cubic dititanium carbide
functional: GGA-PBEsol
cell volume per atom: 13.0 Å³/atom

tetragonal BiSrS₂F (P4/nmm, No. 129)
functional: HSE
computed minimum direct band gap: 1.22 eV
expt.: optical gap 1.07 eV (at an unstated temperature, by optical absorption, on a powder)

rock-salt YN (Fm-3m)
functional: Boltzmann equation in r²SCAN
wave-like tunneling fraction of the lattice thermal conductivity at 300 K from the Boltzmann transport equation with r2SCAN: 0.74 %
ratio of κ_L in the most conductive direction to that in the least conductive at 300 K (Boltzmann transport, r²SCAN): 1.00
minimum principal component of κ_ph(300 K) from the BTE at the r²SCAN level: 21.22 W/(m K)
mean relative phonon linewidth at 300 K (BTE, r2SCAN): 1.77 %
r2SCAN BTE lattice thermal conductivity at 300 K, averaged over x, y and z: 21.22 W/(m K)

tetragonal ordered Cd₀.₇₅Zn₀.₂₅Se (I4̄2m, No. 121), (1 0 3)-oriented surface
functional: r²SCAN
E_surf: 0.53 J m-2

fluorite-type SrCl2 (Fm-3m)
functional: rev-vdW-DF2
cell volume per atom: 28.1 Å³/atom
expt.: volume 28.30 Å³/atom (diffraction)

monoclinic strontium palladium phosphide SrPd₃P₂ (C2/m, No. 12), (2 0 1̄)-oriented surface
functional: r²SCAN
E_surf: 0.94 J m-2

orthorhombic nickel germanide Ni₇Ge₄ (Imm2, No. 44)
functional: r²SCAN
cell volume per atom: 12.0 Å³/atom

rhombohedral copper sulfide Cu₉S₅ (R3̄m, No. 166)
functional: r²SCAN+rVV10, for the best-conducting or the mean polarisation
ħω_p of the lowest plasmon (most conductive polarisation or polarisation average): 1.07 eV

rhombohedral ZrLi₂TeO₆ (R3, No. 146)
functional: r²SCAN+rVV10
density ρ: 5.14 g/cm^3
ΔE vs. competing phases: -4 meV/atom
cohesive energy E_c: 5.24 eV per atom

AlSbO3 (R-3)
functional: HSE06+D3
net magnetic moment μ: 0.00 μB per atom

Y2RhSi (Amm2)
functional: phonons alone in r²SCAN, at 300 K
electron mean free path λ at 300 K (r2SCAN): 3.4 nm

MgNiMn3O8 (R-3m)
functional: r²SCAN+U
B_0: 118 GPa

monoclinic Y₆As₅S (C2/m, No. 12)
functional: r²SCAN
shear elastic modulus: 59 GPa
Young's modulus: 144 GPa

monoclinic lithium niobium oxide Li₅NbO₅ (C2/m, No. 12)
functional: HSE
net magnetic moment μ: 0.00 μB per atom

cubic zinc telluride (F4̄3m, No. 216)
functional: AMSET without the carriers' screening of phonons (r²SCAN's bands fitted to HSE06's, with spin-orbit coupling)
electron mobility at 600 K (AMSET): 247 cm²/Vs
thermoelectric power from AMSET for 10¹⁹ electrons/cm³ at 600 K: -149 μV K⁻¹
electron mobility μ_e at 600 K along the second-highest-mobility axis (AMSET): 247 cm²/Vs
Fröhlich scattering rate for electrons in the pristine material at 600 K: 48.6 per ps
polar optical phonon (POP) fraction of intrinsic electron scattering at 600 K: 93 %
best-to-worst-axis S²σ ratio at 600 K from AMSET, at the electron concentration that maximizes the best-axis S²σ: 1.0

tetragonal copper thallium arsenide CuTlAs (P4/nmm, No. 129)
functional: r²SCAN
density ρ: 8.59 g/cm^3
ΔE vs. competing phases: 19 meV/atom
cohesive energy E_c: 2.97 eV per atom
electronic density of states at the Fermi level N(E_F): 0.39 per eV per atom

orthorhombic neodymium gallium oxide Nd₃GaO₆ (Cmc2₁, No. 36)
functional: r²SCAN
shear elastic modulus: 56 GPa
Young's modulus: 148 GPa

orthorhombic disilver sulfide (Cmcm, No. 63)
functional: r²SCAN+rVV10
frequency of the lowest-lying optic mode at the zone centre: 33 cm-1
ω_max(Γ) with LO–TO splitting: 299 cm-1
1/ε_∞ − 1/ε_0: 0.0529

triclinic CaGe₂O₅
functional: Slack's formula on r²SCAN's elastic constants
lattice thermal conductivity at 300 K from the Slack model: 6.1 W/(m K)

half-Heusler RhHfSb
functional: HSE
cell volume per atom: 20.3 Å³/atom

orthorhombic sodium gadolinium sulfide NaGd₄S₅ (Immm, No. 71)
functional: Boltzmann equation in r²SCAN
wave-like tunneling fraction of the lattice thermal conductivity at 300 K from the Boltzmann transport equation with r2SCAN: 0.00 %
r2SCAN average phonon linewidth-to-frequency ratio at 300 K: 0.6 %

CsCl-type nickel monosilicide, (1 1 1)-oriented surface, NSP calculation
functional: r²SCAN
E_surf: 0.61 J m-2

tetragonal tantalum molybdenum boride TaMo₂B₂ (P4/mbm, No. 127), (2 0 1)-oriented surface
functional: r²SCAN
E_surf: 2.67 J m-2

rhombohedral Nb₂Zr₂C₃N (R3̄m, No. 166)
functional: r²SCAN
net magnetic moment μ: 0.00 μB per atom

rhombohedral Hf₂CN (R3̄m, No. 166)
functional: r²SCAN, for the best-conducting or the mean polarisation
remark: above a zero of ε1 at 2.31 eV that is too damped to count
ħω_p of the lowest plasmon (most conductive polarisation or polarisation average): 22.21 eV

tetragonal Sc-Co-In compound Sc₂CoIn₈ (P4/mmm, No. 123), (1 1 2)-oriented surface, NSP calculation
functional: r²SCAN
E_surf: 0.85 J m-2

ScGaN2 (Pmc21), (110) surface
functional: r²SCAN
ionization energy: 4.60 eV

ZnGeAsP (I212121)
functional: HSEsol
formation energy: -0.24 eV per atom

NaLi2Ag2 (P4/mmm), (100) surface
functional: r²SCAN
workfunction: 2.58 eV

triclinic TaBr₄Cl (P1̄, No. 2)
functional: r²SCAN
density ρ: 4.50 g/cm^3
ΔE vs. competing phases: 4 meV/atom
cohesive energy E_c: 3.59 eV per atom

rhombohedral lithium silver germanide Li₃AgGe (R3m, No. 160)
functional: r²SCAN+rVV10
shear elastic modulus: 24 GPa
Young's modulus: 62 GPa

In2(CN2)3 (R-3c)
functional: Boltzmann equation in the hybrid HSE06
relative coherence contribution to the lattice thermal conductivity at 300 K (BTE, HSE06): 10.24 %
κ_L anisotropy (max/min) at 300 K from the HSE06 phonon BTE: 1.95
lowest directional lattice thermal conductivity at 300 K from the Boltzmann transport equation with HSE06: 3.50 W/(m K)
avg. phonon linewidth/frequency (300 K, BTE, HSE06): 2.51 %
direction-averaged lattice thermal conductivity κ_lat at 300 K from the HSE06 phonon BTE: 4.60 W/(m K)
κ_l,avg (HSE06, T = 300 K, grain size 20 nm): 2.36 W/(m K)